Computed values

NaBiTe2 (space group R-3m), (11-20) surface, 4.5 Å film
functional: AM05
ionization potential: 4.79 eV

PtNi3Al4(100) (space group Cmmm), 11.6-Å-thick slab
functional: PET-OMat-S (machine-learned potential)
surface energy: 2.02 J/m2

orthorhombic potassium niobium oxide, W atom occupying a Nb lattice site, -1% equibiaxial strain parallel to (100), W doping level 25%
functional: HSE06
remark: doubtful
total magnetization of the cell: 0.494 Bohr magnetons
largest atomic spin magnetic moment: 0.168 Bohr magnetons

NiAs-type molybdenum mononitride (space group P63/mmc)
functional: LDA
N(E) within ~0.4 eV of EF: 0.725 states/eV per atom

Sr4Al3InSn4 (space group P3m1)
functional: r²SCAN
formation enthalpy: -0.55 eV per atom

HfTaTi2Ge4Si4 (space group C222)
functional: PBE
remark: doubtful: it includes the strain energy of another functional's geometry
energy of mixing ΔE_mix (reference states: HfTiGe2Si2 and TaTiGe2Si2, both in space group F222): -5.439 meV per atom

MgTiO3, neutral Ti-on-Mg antisite in a sheet, 30-atom cell
functional: HSE06
remark: doubtful
ionization potential: 2.12 eV

IrCoGeSi (space group P21)
functional: PET-OMat-S (machine-learned potential)
average volume per atom: 13.3 Å³ per atom

HfNb2VC4 (space group R3m), (11-20) surface, 7.9 Å film
functional: PBE
WF: 3.71 eV

NbIrSi (space group Pnma)
functional: MACE-MPA-0 (machine-learned potential)
average volume per atom: 15.0 Å³ per atom
measured: volume 14.76 Å³/atom (diffraction)

NaLiTaNbS6 (space group R3)
functional: PBEsol
formation enthalpy: -1.04 eV per atom

Sn3SeTe2(11-20) (space group P-3m1), 4.5-Å-thick slab
functional: r²SCAN
ionization potential: 4.90 eV

RbHg4As3 (space group P4/mmm), Se atom occupying an As lattice site (1-fold site), doped with 16.7% selenium
functional: PBE
a: 5.287 Å
unit cell dimension c: 8.342 Å
mean dopant–nearest-neighbour distance: 2.433 Å
ΔV_atom/V_atom: 5.292 %

Pt2AgCu3 (space group Amm2)
functional: PBEsol
a: 3.828 Å
b lattice parameter: 3.692 Å
unit cell dimension c: 11.56 Å
calculated density: 13.99 g cm⁻³
mean NN distance: 2.651 Å
min. internuclear distance: 2.636 Å

Mn2CoNi (space group Pmmm)
functional: PBEsol
N(E) within ~0.4 eV of EF: 1.492 states/eV per atom

zinc-blende SiGe(110) (space group F-43m), H-terminated 15.8 Å slab
functional: PBE
slab thickness between the outermost non-H nuclei: 13.82 Å
minimum interatomic distance excluding H atoms: 2.409 Å

strontium disilicide (space group P-3m1), Sb atom occupying a Si lattice site, 1 out of 18
functional: r²SCAN
N(E) within ~0.4 eV of EF: 0.219 states/eV per atom

TiSn3O8 (space group P3m1)
functional: PBEsol
average volume per atom: 27.6 Å³ per atom

MgZn2Te3(100) (space group Imm2), 6.5-Å-thick slab
functional: PBEsol
ionization potential: 5.35 eV

Sn2BiNbO6 (space group R3), sheet, 1 layer
functional: rev-vdW-DF2
cleavage energy Ecl: 0.20 J/m2

Pt3TeSSe4 (space group Cm)
functional: PBE+D3(BJ)
N(E) within ~0.4 eV of EF: 0.281 states/eV per atom
energy of mixing ΔE_mix (reference states: Pt3S2Se4 and Pt3Te2Se4, both in space group C2/m): 4.347 meV per atom

Hf3Ni2Si3 (space group Cmcm), Ge atom occupying a Si lattice site (next to 2 Ni), doped with 16.7% germanium
functional: r2SCAN+SOC
N(E) within ~0.4 eV of EF: 0.434 states/eV per atom

IrPt4 (space group I4/m), (001) surface, 5.9 Å film
functional: LDA
remark: doubtful: it includes the strain energy of another functional's geometry
surface energy: 2.86 J/m2

TaCo2Cu(11-20) (space group P3m1), 8.0-Å-thick slab
functional: PBEsol
computed bandgap energy: 0.00 eV

Al2AsSb (space group R3m), (11-20) surface, 12.6 Å film
functional: PBEsol
mean NN distance: 2.505 Å
separation of the film's two opposite outermost atomic planes: 11.47 Å
min. internuclear distance: 2.433 Å

Y2TaNbO8 (space group C2), neutral native Nb interstitial, 24-atom supercell, referenced to the pure elements
functional: SevenNet-0 (machine-learned potential)
E_f: 3.84 eV

Mg4ZnO5 (space group R-3m)
functional: r2SCAN0
computed largest energy gap near the Fermi level: 6.525 eV
computed energy gap between occupied and unoccupied states: 6.525 eV

WSSe (space group P-3m1)
functional: PBEsol
electron effective mass: 0.49 m0

HfZrN2 (space group P-6m2), (11-20) surface, 9.5 Å film
functional: PBE
WF: 3.84 eV

PdIr3Co6 (space group Pm)
functional: SevenNet-0 (machine-learned potential)
formation enthalpy: 0.09 eV per atom

BiSbSeTe2 (space group C2/m), sheet, 1 layer
functional: HSE06
ionization potential: 5.37 eV

K2As2SnS6 (space group P-3)
functional: LDA
electron effective mass: 0.49 m0